First-principles data

BaCa₂InO₄F in No. 140 was studied in DFT-PBEsol, where its theoretical Eg (direct) equals 3.215 eV. Hg₂Zn₅S₇ in No. 119 ((001)-plane biaxial strain: -1%) was studied in DFT-r2SCAN, where its theoretical Eg (direct) equals 1.115 eV. Within DFT-HSE06, MgCN2 in R-3m (-3% uniaxial strain along [0001], other dimensions held) is found to have a theoretical Eg (direct) of 5.794 eV, a harmonic mean of the directional hole effective masses of 1.081 m0, an E_strained − E_unstrained of 12.42 meV atom⁻¹ and a uniaxial stress σ (positive in tension) of -12.34 GPa. Within HSE06@PBE, KMgBi in No. 129 is found to have a theoretical Eg (direct) of 1.067 eV. Experiment gives it a band gap of 0.02 eV (single crystal, 5.2 K, scanning tunnelling spectroscopy). Within DFT (LDA), Na₂AgRhCl₆ in No. 225 is found to have a theoretical Eg (direct) of 0.397 eV. NaSnF₂Br in No. 11 (using the NaSnF₂Cl cell parameters) was studied in TM, where its theoretical Eg (direct) equals 3.234 eV. Within r2SCAN+D3(BJ), H₈TiN₂F₆ in No. 164 (at p = 2 GPa) is found to have a theoretical Eg (direct) of 5.497 eV. tantalum pentoxide in No. 59 was studied in DFT-r2SCAN, where its theoretical Eg (direct) equals 3.253 eV. In experiments on Ta2O5 (Amm2), the band gap is 4.0 eV (powder, diffuse reflectance). Within DFT-PBEsol, lithium oxide in No. 136 is found to have a theoretical Eg (direct) of 3.504 eV. Within DFT-r2SCAN, CaPbSeO₆ in No. 149 is found to have a theoretical Eg (direct) of 2.159 eV. AlBiS in No. 12 was studied in HSE06+D3(BJ), where its theoretical Eg (direct) equals 1.167 eV. Within DFT-r2SCAN, Rb₂KAs in No. 194 ((0001)-plane biaxial strain: +1%) is found to have a theoretical Eg (direct) of 0.419 eV. lanthanum disilicate in No. 12 was studied in DFT-PBEsol, where its theoretical Eg (direct) equals 4.646 eV. AlGa2N3 in Cmc21 (-3% uniaxial strain along [001]) was studied in HSE06@PBE, where its theoretical Eg (direct) equals 4.030 eV. As measured, AlGa2N3 (alloy, P63mc) has a band gap of 4.09 eV (film, photoluminescence peak). KB₂SbO₆ in No. 148 was studied in DD-PBE0, where its theoretical Eg (direct) equals 7.828 eV. Within DD-r2SCANH, KNaBeGeCl₆ in No. 146 ((0001)-plane biaxial strain: +1%) is found to have a theoretical Eg (direct) of 7.223 eV. Within DFT-HSE06, Cd₃Zn₃Se₅Te in No. 156 ((0001)-plane biaxial strain: +0.8%) is found to have a theoretical Eg (direct) of 1.369 eV, an E_strained − E_unstrained of 0.829 meV atom⁻¹ and an average in-plane stress (tensile positive) of 0.751 GPa. InSbS in No. 12 was studied in PBEsol+D3(BJ), where its theoretical Eg (direct) equals 1.153 eV. Within rev-vdW-DF2, Cd3SiS2F6 in P-3m1 (on the lattice of Hg3SiS2F6) is found to have a theoretical Eg (direct) of 3.079 eV. Within HISS+SOC, CHN₅O₃ in No. 9 is found to have a theoretical Eg (direct) of 5.191 eV. Bi2WO6 in Aea2 (+2% biaxial strain in the (100) plane) was studied in DD-RSH-CAM, where its theoretical Eg (direct) equals 4.453 eV. Within HSE06+D3(BJ), oxygen in No. 12 (at p = 1.5 GPa) is found to have a theoretical Eg (direct) of 1.991 eV. Within DD-RSH-CAM, C2H8CdI2N4S2 in P21/c is found to have a theoretical Eg (direct) of 5.689 eV. In the lab, it shows an optical gap of 3.83 eV (ultraviolet cut-off of the transmission spectrum). Bi₆Se₄S₂Te₃ in No. 8 was studied in r2SCAN+D3(BJ), where its theoretical Eg (direct) equals 1.178 eV. NaYbO₂ in No. 166 was studied in MVS (remark: 4f levels left out), where its theoretical Eg (direct) equals 5.482 eV. As measured, it has a band gap of 4.5 eV (optical absorption). Within DFT-HSE06, Ca₂MgO₃ in No. 71 is found to have a theoretical Eg (direct) of 5.853 eV, a G_Hill of 85.21 GPa, a Hill-averaged Young's modulus of 208.3 GPa, a Voigt-Reuss-Hill Poisson ratio ν_VRH of 0.223, a speed of sound (longitudinal, polycrystalline) of 8.361 km s⁻¹ and an isotropic aggregate VS of 4.994 km s⁻¹. Within DFT-PBEsol, SrSe2 in C2/c (remark: doubtful: differences from other cells or methods may come from unequal k-meshes, smearings or other settings) is found to have a theoretical Eg (direct) of 0.367 eV. Within DFT (LDA), YCoZn4 in F-43m (at 7.5 GPa) is found to have a theoretical Eg (direct) of 0.757 eV. Ruddlesden-Popper Ba₂ZrO₄ ([001]–[100] shear strain: +4.5%) was studied in DFT-HSE06, where its theoretical Eg (direct) equals 4.784 eV, its E_strained − E_unstrained equals 5.090 meV atom⁻¹ and its shear stress equals 2.156 GPa. Ag₃P₁₁ in No. 8 ((001)-plane biaxial strain: -3%) was studied in PBE0, where its theoretical Eg (direct) equals 2.529 eV. Li2HAsS4 in P1 was studied in DFT-HSE06, where its theoretical Eg (direct) equals 3.175 eV and its harmonic mean of the directional hole effective masses equals 1.484 m0. Within HSE06+D3(BJ), C₁₄H₁₄N₄O₆ in No. 2 is found to have a theoretical Eg (direct) of 3.545 eV.